First-principles data

r²SCAN predicts that tetragonal LaRh2Al2 (P4/nmm) has a V/N of 18.9 Å3/atom.

r²SCAN+U gives Cr5O12 (Pbcn) a magnetic moment of 0.00 Bohr magnetons per atom.

a hybrid's calculation of manganese's light (HSE06 ΔSCF on r²SCAN+U's structure, scaled to measurement) gives orthorhombic calcium orthostannate (Pbam) a luminescence energy of divalent manganese of 1.758 eV.

r²SCANh predicts that tetragonal CaMg8Hg7Zn16S32 (P-42m) has a V/N of 21.9 Å3/atom.